Benchmark for Ba2Pd5Ge4 (Cmce)

### Volume
| source | value | notes |
|---|---|---|
| expt. | 20.69 Å³/atom | 173 K, diffraction |
| r2SCAN | 21.14 Å³/atom | calculated |